Crystal	Space group	System	Functional	Average volume per atom [A^3/atom]	expt.
orthorhombic AlGaNP	Pmm2	+0.5% biaxial strain parallel to (010)	GGA-PBE	15.6	-
MoRh5	Cm	-	GGA-PBEsol	14.0	-
trigonal NbTa2Cs3O9	P-3m1	-	GGA-PBE	14.2	-
trigonal ordered Ga0.5Al0.5N	P3m1	P3m1 ordering, 12% unlike pairs	GGA-PBE	11.2	-
willemite-II trisilicon tetranitride	-	-3% biaxial strain parallel to (111)	GGA-PBE	9.3	unstrained Si3N4 (P63/m): volume 10.39 Å³/atom (200 K, diffraction)
rhombohedral GaP (gallium(III) phosphide)	R-3m	-0.75% biaxial strain parallel to (0001)	r²SCAN	20.4	unstrained GaP (F-43m): volume 20.24 Å³/atom (diffraction)
monoclinic NbTaO5	P2/m	-1.2% biaxial strain parallel to (001)	PET-MAD-S 1.6 (machine-learned potential)	17.5	-
TiSi2O6	C222	-	optB88-vdW	15.7	-
trigonal ZrSi7C8	P3m1	-	GFN1-xTB (tight binding)	12.0	-
powellite (calcium molybdenum oxide)	-	-	PET-OMAD-S+D3(BJ) (machine-learned potential)	12.4	volume 12.99 Å³/atom (298 K, diffraction)
rhombohedral ordered NiGe0.25Si0.75	R3	-	MACE-MPA-0 (machine-learned potential)	11.7	-
rhombohedral VTi3C2N2	R3m	-	r²SCAN	9.6	-
orthorhombic Al5InP6	Pmm2	-	GFN1-xTB (tight binding)	22.3	-
tetragonal PbNiCu2S4	I-4	-0.8% axial strain in the [001] direction	GGA-PBEsol	19.1	-
monoclinic ordered Si0.5Ge0.5	Cm	-0.8% axial strain in the [010] direction	Tersoff (force field)	21.2	-
Co2CuPtAl4	P1	-	PET-OMAD-S (machine-learned potential)	12.7	-